{"compound": "SrCaPt2Ga2", "space_group": "P-3m1, #164", "system": "keeping the SrYPt2Ga2 lattice", "method": "DFT-r2SCAN", "DOS near EF (about ±0.2 eV) [states/eV per atom]": 0.563, "orientationally averaged unscreened plasma frequency [eV]": 5.430, "Drude plasma frequency for light polarized in the basal plane [eV]": 6.402, "ħω_p,c [eV]": 2.546, "direction-averaged resistivity scaling figure of merit (ρ0λ) [10⁻¹⁶ Ω m²]": 12.63, "resistivity–mean free path product in the basal plane [10⁻¹⁶ Ω m²]": 9.342}
{"compound": "cobalt monoboride (CoB)", "space_group": "Pnma, #62", "system": "+1.5% (010) biaxial strain", "method": "DFT-PBEsol", "DOS near EF (about ±0.2 eV) [states/eV per atom]": 0.235, "strain-induced change in total energy [meV atom⁻¹]": 5.344, "mean in-plane stress σ∥ (positive = tensile) [GPa]": 7.261}
{"compound": "Sn2AsI", "space_group": "R-3m", "system": "on the lattice of Pb2AsI", "method": "DFT-PBEsol", "DOS near EF (about ±0.2 eV) [states/eV per atom]": 0.117}
{"compound": "antiperovskite La3AlC", "method": "SCAN+rVV10", "DOS near EF (about ±0.2 eV) [states/eV per atom]": 0.620}
{"compound": "RhPt3Zn4", "space_group": "P4/mmm, #123", "system": "sheared by +1.5% between the [100] and [001] axes", "method": "WC", "DOS near EF (about ±0.2 eV) [states/eV per atom]": 0.220}
{"compound": "Sn3SiGe4", "space_group": "Cm, #8", "system": "-1.5% strain applied along the [001] axis", "method": "vdW-DF3-opt2", "DOS near EF (about ±0.2 eV) [states/eV per atom]": 0.104}
{"compound": "Ge5C3", "space_group": "Cm", "system": "+2% biaxial strain in the (001) plane", "method": "v2-sregTM", "DOS near EF (about ±0.2 eV) [states/eV per atom]": 0.078}
{"compound": "Fe3Si", "space_group": "Fm-3m", "system": "-3.6% uniaxial strain along [110]", "experimental value": "unstrained Fe3Si (Fm-3m): ordered moment = 2.2 μB (for Fe)", "method": "DFT-r2SCAN", "DOS near EF (about ±0.2 eV) [states/eV per atom]": 0.672, "average electron speed at the Fermi level [10⁵ m/s]": 4.092, "spin polarization near EF [%]": -40.15, "maximum local spin moment [μ_B]": 2.662, "strain-induced change in total energy [meV atom⁻¹]": 1.534, "uniaxial stress (tension positive) [GPa]": -1.433}
{"compound": "Ta2Pd", "space_group": "I4/mcm", "system": "on the lattice of Ta2Ni", "method": "DFT-r2SCAN", "DOS near EF (about ±0.2 eV) [states/eV per atom]": 0.851, "orientationally averaged unscreened plasma frequency [eV]": 4.060, "Drude plasma frequency for light polarized in the basal plane [eV]": 3.617, "ħω_p,c [eV]": 4.825, "direction-averaged resistivity scaling figure of merit (ρ0λ) [10⁻¹⁶ Ω m²]": 10.75, "resistivity–mean free path product in the basal plane [10⁻¹⁶ Ω m²]": 12.29}
{"compound": "Hf2SiN", "space_group": "P6_3/mmc, #194", "method": "HSE12s+SOC", "DOS near EF (about ±0.2 eV) [states/eV per atom]": 0.294}
{"compound": "BaMn2Sb2", "space_group": "I4/mmm, #139", "system": "uniaxial [100] strain of +3%, laterally clamped", "experimental value": "unstrained BaMn2Sb2 (tetragonal ThCr2Si2-type, I4/mmm): ordered moment = 3.83 μB (single crystal, for Mn, 6 K, single-crystal neutron diffraction)", "method": "vdW-DF-C09", "remark": "not the ground state", "DOS near EF (about ±0.2 eV) [states/eV per atom]": 0.852, "spin polarization near EF [%]": -41.29, "maximum local spin moment [μ_B]": 3.495}
{"compound": "Co4ZrTaSi4", "space_group": "Cmmm, #65", "system": "-1.6% (001) biaxial strain", "method": "r²SCAN+SOC", "DOS near EF (about ±0.2 eV) [states/eV per atom]": 0.406, "strain-induced change in total energy [meV atom⁻¹]": 10.07, "mean in-plane stress σ∥ (positive = tensile) [GPa]": -8.010}